We ran PET-OMat-S (machine-learned potential) on rhombohedral Al4C3 in R-3m (+1.5% uniaxial strain along [0001]) and found that its direction-averaged lattice contribution to the thermal conductivity at room temperature is 21.93 W/(m·K), its κ_L perpendicular to c at room temperature is 23.11 W/(m·K), its c-axis phonon thermal conductivity κ_ph at room temperature is 19.57 W/(m·K) and its isotopically pure lattice thermal conductivity κ_pure at room temperature, averaged over x, y and z is 21.99 W/(m·K).
When zinc monoselenide (at p = 1 GPa) is calculated with PBEsol, the direction-averaged lattice contribution to the thermal conductivity at room temperature is 21.42 W/(m·K) and the isotopically pure lattice thermal conductivity κ_pure at room temperature, averaged over x, y and z is 22.60 W/(m·K). When ZnSe (sphalerite, F-43m) at ambient pressure is measured, the thermal conductivity is 19 W/(m K).
When cubic potassium tantalum oxide in Pm-3m (at p = 20 GPa) is calculated with PBEsol (remark: doubtful), the direction-averaged lattice contribution to the thermal conductivity at room temperature is 16.62 W/(m·K) and the isotopically pure lattice thermal conductivity κ_pure at room temperature, averaged over x, y and z is 16.68 W/(m·K). As measured, KTaO3 (Pm-3m) at ambient pressure has a thermal conductivity of 13.1 W/(m K) (300 K).
We ran PET-MAD-S 1.6 (machine-learned potential) on diamond cubic Si in Fd-3m (at 1.5 GPa) and found that its direction-averaged lattice contribution to the thermal conductivity at room temperature is 163.7 W/(m·K) and its isotopically pure lattice thermal conductivity κ_pure at room temperature, averaged over x, y and z is 173.8 W/(m·K). In experiments on Si (cubic, Fd-3m) at ambient pressure, the thermal conductivity is 1.56 W/(cm K).
When antifluorite dilithium selenide is calculated with PET-OMat-S (machine-learned potential), the direction-averaged lattice contribution to the thermal conductivity at room temperature is 8.569 W/(m·K) and the isotopically pure lattice thermal conductivity κ_pure at room temperature, averaged over x, y and z is 9.181 W/(m·K).
When delafossite ScCuO2 in R-3m (biaxial ε_∥ = +1%, (10-10) plane) is calculated with PBEsol (remark: doubtful), the direction-averaged lattice contribution to the thermal conductivity at room temperature is 19.41 W/(m·K), the c-axis phonon thermal conductivity κ_ph at room temperature is 26.41 W/(m·K) and the isotopically pure lattice thermal conductivity κ_pure at room temperature, averaged over x, y and z is 19.75 W/(m·K).
We ran PBEsol on zinc-blende CdS in F-43m (at 1 GPa) and found that its direction-averaged lattice contribution to the thermal conductivity at room temperature is 14.18 W/(m·K) and its isotopically pure lattice thermal conductivity κ_pure at room temperature, averaged over x, y and z is 14.96 W/(m·K). Experiment gives CdS (P63mc) at ambient pressure a thermal conductivity of 16 W/(m K) (300 K).
We ran PET-OMat-S (machine-learned potential) on orthorhombic Ga3NP2 in Imm2 and found that its direction-averaged lattice contribution to the thermal conductivity at room temperature is 37.37 W/(m·K) and its isotopically pure lattice thermal conductivity κ_pure at room temperature, averaged over x, y and z is 38.73 W/(m·K).
We ran PET-MAD-S 1.6 (machine-learned potential) on CaBe2As2 in P-3m1 and found that its direction-averaged lattice contribution to the thermal conductivity at room temperature is 24.10 W/(m·K), its κ_L perpendicular to c at room temperature is 28.15 W/(m·K), its c-axis phonon thermal conductivity κ_ph at room temperature is 16.02 W/(m·K) and its isotopically pure lattice thermal conductivity κ_pure at room temperature, averaged over x, y and z is 24.45 W/(m·K).
When zinc-blende boron monophosphide in F-43m (at p = 4 GPa) is calculated with PBEsol, the direction-averaged lattice contribution to the thermal conductivity at room temperature is 575.8 W/(m·K) and the isotopically pure lattice thermal conductivity κ_pure at room temperature, averaged over x, y and z is 652.4 W/(m·K). Experiment gives BP (F-43m) at ambient pressure a thermal conductivity of 540 W/(m K).
When 2H-copper(I) gallium oxide in P63/mmc is calculated with PET-OMat-S (machine-learned potential), the direction-averaged lattice contribution to the thermal conductivity at room temperature is 17.23 W/(m·K), the κ_L perpendicular to c at room temperature is 14.92 W/(m·K), the c-axis phonon thermal conductivity κ_ph at room temperature is 21.84 W/(m·K) and the isotopically pure lattice thermal conductivity κ_pure at room temperature, averaged over x, y and z is 17.45 W/(m·K).
We ran PET-MAD-S 1.6 (machine-learned potential) on rock-salt calcium monotelluride in Fm-3m (at p = 6 GPa) and found that its direction-averaged lattice contribution to the thermal conductivity at room temperature is 22.46 W/(m·K) and its isotopically pure lattice thermal conductivity κ_pure at room temperature, averaged over x, y and z is 24.12 W/(m·K).
We ran PET-MAD-S 1.6+D3(BJ) (machine-learned potential) on CaZn2P2 in P-3m1 (at 10 GPa) and found that its direction-averaged lattice contribution to the thermal conductivity at room temperature is 12.76 W/(m·K), its κ_L perpendicular to c at room temperature is 14.11 W/(m·K), its c-axis phonon thermal conductivity κ_ph at room temperature is 10.07 W/(m·K) and its isotopically pure lattice thermal conductivity κ_pure at room temperature, averaged over x, y and z is 13.44 W/(m·K). In the lab, CaZn2P2 (P-3m1) at ambient pressure shows a thermal conductivity of 3.3 W/(m K) (295 K, experimental lattice thermal conductivity).
We ran PET-OMat-S+D3(BJ) (machine-learned potential) on trigonal ordered AlP0.5As0.5 in P3m1 (biaxial ε_∥ = +2.4%, (11-20) plane) and found that its direction-averaged lattice contribution to the thermal conductivity at room temperature is 45.32 W/(m·K), its κ_L perpendicular to c at room temperature is 50.11 W/(m·K), its c-axis phonon thermal conductivity κ_ph at room temperature is 35.74 W/(m·K) and its isotopically pure lattice thermal conductivity κ_pure at room temperature, averaged over x, y and z is 45.32 W/(m·K).
When alpha-dilithium oxide (at p = 3 GPa) is calculated with PET-MAD-S 1.6 (machine-learned potential), the direction-averaged lattice contribution to the thermal conductivity at room temperature is 34.16 W/(m·K) and the isotopically pure lattice thermal conductivity κ_pure at room temperature, averaged over x, y and z is 36.34 W/(m·K).
We ran PET-OMAD-S (machine-learned potential) on gallium monophosphide (biaxial ε_∥ = -2.25%, (001) plane) and found that its direction-averaged lattice contribution to the thermal conductivity at room temperature is 104.5 W/(m·K), its κ_L perpendicular to c at room temperature is 100.2 W/(m·K), its c-axis phonon thermal conductivity κ_ph at room temperature is 113.1 W/(m·K) and its isotopically pure lattice thermal conductivity κ_pure at room temperature, averaged over x, y and z is 117.7 W/(m·K). When GaP (F-43m) is measured, the thermal conductivity is 0.77 W/(cm K) (300 K, n-type). When unstrained GaP (F-43m) is measured, the thermal conductivity is 79.5 W/(m K) (298 K). When unstrained GaP (cubic, F-43m) is measured, the thermal conductivity is 75.2 W/(m K) (298 K).
When wurtzite MgSe in P63mc (+2% biaxial strain in the (0001) plane) is calculated with PET-OMat-S+D3(BJ) (machine-learned potential), the direction-averaged lattice contribution to the thermal conductivity at room temperature is 17.48 W/(m·K), the κ_L perpendicular to c at room temperature is 16.82 W/(m·K), the c-axis phonon thermal conductivity κ_ph at room temperature is 18.79 W/(m·K) and the isotopically pure lattice thermal conductivity κ_pure at room temperature, averaged over x, y and z is 18.76 W/(m·K).
We ran PET-MAD-S 1.6 (machine-learned potential) on wurtzite boron nitride and found that its direction-averaged lattice contribution to the thermal conductivity at room temperature is 661.2 W/(m·K), its κ_L perpendicular to c at room temperature is 678.8 W/(m·K), its c-axis phonon thermal conductivity κ_ph at room temperature is 625.9 W/(m·K) and its isotopically pure lattice thermal conductivity κ_pure at room temperature, averaged over x, y and z is 1180 W/(m·K). Experiment gives BN (cubic, F-43m) a thermal conductivity of 748 W/(m K) (300 K). Experiment gives BN (hexagonal (α-BN), P63/mmc) a thermal conductivity of 2.9 W/(m K) (along c). Experiment gives BN (hexagonal, P63/mmc) a thermal conductivity of 585 W/(m K) (in the basal plane, bulk, boron-10 isotopically enriched).
When AlN in F-43m is calculated with PET-OMAD-S (machine-learned potential), the direction-averaged lattice contribution to the thermal conductivity at room temperature is 309.6 W/(m·K) and the isotopically pure lattice thermal conductivity κ_pure at room temperature, averaged over x, y and z is 310.2 W/(m·K). When AlN (P63mc) is measured, the thermal conductivity is 260 W/(m K) (ceramic, >99.8% purity).
We ran PBEsol on cubic ordered BeTe0.25S0.75 in P-43m and found that its direction-averaged lattice contribution to the thermal conductivity at room temperature is 47.76 W/(m·K) and its isotopically pure lattice thermal conductivity κ_pure at room temperature, averaged over x, y and z is 54.79 W/(m·K).
When rhombohedral potassium lanthanum sulfide in R-3m is calculated with PET-OMat-S (machine-learned potential), the direction-averaged lattice contribution to the thermal conductivity at room temperature is 3.053 W/(m·K), the κ_L perpendicular to c at room temperature is 3.774 W/(m·K), the c-axis phonon thermal conductivity κ_ph at room temperature is 1.610 W/(m·K) and the isotopically pure lattice thermal conductivity κ_pure at room temperature, averaged over x, y and z is 3.066 W/(m·K).
We ran PET-OMAD-S (machine-learned potential) on perovskite potassium trifluoromagnesate (biaxial ε_∥ = +2.4%, (001) plane) and found that its direction-averaged lattice contribution to the thermal conductivity at room temperature is 4.669 W/(m·K), its κ_L perpendicular to c at room temperature is 4.324 W/(m·K), its c-axis phonon thermal conductivity κ_ph at room temperature is 5.359 W/(m·K) and its isotopically pure lattice thermal conductivity κ_pure at room temperature, averaged over x, y and z is 4.718 W/(m·K). In experiments on unstrained KMgF3 (Pm-3m), the thermal conductivity is 10 W/(m K) (295 K).
When CdAs2 in I4122 (at 1.5 GPa) is calculated with PET-MAD-S 1.6 (machine-learned potential), the direction-averaged lattice contribution to the thermal conductivity at room temperature is 3.168 W/(m·K), the κ_L perpendicular to c at room temperature is 2.477 W/(m·K), the c-axis phonon thermal conductivity κ_ph at room temperature is 4.551 W/(m·K) and the isotopically pure lattice thermal conductivity κ_pure at room temperature, averaged over x, y and z is 3.188 W/(m·K).
We ran PET-OMAD-S+D3(BJ) (machine-learned potential) on trigonal CaMg2Sb2 in P-3m1 (biaxial ε_∥ = +0.5%, (0001) plane) and found that its direction-averaged lattice contribution to the thermal conductivity at room temperature is 6.074 W/(m·K), its κ_L perpendicular to c at room temperature is 6.024 W/(m·K), its c-axis phonon thermal conductivity κ_ph at room temperature is 6.175 W/(m·K) and its isotopically pure lattice thermal conductivity κ_pure at room temperature, averaged over x, y and z is 6.146 W/(m·K). Measurements on unstrained CaMg2Sb2 (P-3m1) find a thermal conductivity of 4.55 W/(m K) (polycrystal, 295 K, laser flash).
We ran PET-OMat-S (machine-learned potential) on half-Heusler TiNiSi (remark: doubtful) and found that its direction-averaged lattice contribution to the thermal conductivity at room temperature is 31.24 W/(m·K) and its isotopically pure lattice thermal conductivity κ_pure at room temperature, averaged over x, y and z is 35.54 W/(m·K).
When 2H-silver aluminium oxide (at p = 8 GPa) is calculated with PET-OMat-S (machine-learned potential), the direction-averaged lattice contribution to the thermal conductivity at room temperature is 50.84 W/(m·K), the κ_L perpendicular to c at room temperature is 55.23 W/(m·K), the c-axis phonon thermal conductivity κ_ph at room temperature is 42.06 W/(m·K) and the isotopically pure lattice thermal conductivity κ_pure at room temperature, averaged over x, y and z is 51.67 W/(m·K).
We ran PET-OMAD-S (machine-learned potential) on trigonal TiSiC2 in P3m1 (-1% [0001] uniaxial strain) and found that its direction-averaged lattice contribution to the thermal conductivity at room temperature is 73.72 W/(m·K), its κ_L perpendicular to c at room temperature is 87.38 W/(m·K), its c-axis phonon thermal conductivity κ_ph at room temperature is 46.42 W/(m·K) and its isotopically pure lattice thermal conductivity κ_pure at room temperature, averaged over x, y and z is 78.46 W/(m·K).
We ran PET-MAD-S 1.6 (machine-learned potential) on sinoite (disilicon dinitride oxide) and found that its direction-averaged lattice contribution to the thermal conductivity at room temperature is 80.81 W/(m·K) and its isotopically pure lattice thermal conductivity κ_pure at room temperature, averaged over x, y and z is 82.16 W/(m·K).
We ran PET-OMat-S (machine-learned potential) on rock-salt CaS in Fm-3m and found that its direction-averaged lattice contribution to the thermal conductivity at room temperature is 22.98 W/(m·K) and its isotopically pure lattice thermal conductivity κ_pure at room temperature, averaged over x, y and z is 24.63 W/(m·K).
We ran PET-OMat-S+D3(BJ) (machine-learned potential) on rock-salt BaS in Fm-3m (-0.75% biaxial strain in the (111) plane) and found that its direction-averaged lattice contribution to the thermal conductivity at room temperature is 7.711 W/(m·K), its κ_L perpendicular to c at room temperature is 7.811 W/(m·K), its c-axis phonon thermal conductivity κ_ph at room temperature is 7.511 W/(m·K) and its isotopically pure lattice thermal conductivity κ_pure at room temperature, averaged over x, y and z is 7.764 W/(m·K).
When tetragonal B2PSb in P-4m2 (at p = 4 GPa) is calculated with PET-OMat-S (machine-learned potential), the direction-averaged lattice contribution to the thermal conductivity at room temperature is 215.9 W/(m·K), the κ_L perpendicular to c at room temperature is 240.4 W/(m·K), the c-axis phonon thermal conductivity κ_ph at room temperature is 166.9 W/(m·K) and the isotopically pure lattice thermal conductivity κ_pure at room temperature, averaged over x, y and z is 279.5 W/(m·K).
We ran PET-OMAD-S (machine-learned potential) on K2PdC2 in P-3m1 (+1% uniaxial strain along [0001]) and found that its direction-averaged lattice contribution to the thermal conductivity at room temperature is 5.710 W/(m·K), its κ_L perpendicular to c at room temperature is 1.835 W/(m·K), its c-axis phonon thermal conductivity κ_ph at room temperature is 13.46 W/(m·K) and its isotopically pure lattice thermal conductivity κ_pure at room temperature, averaged over x, y and z is 5.898 W/(m·K).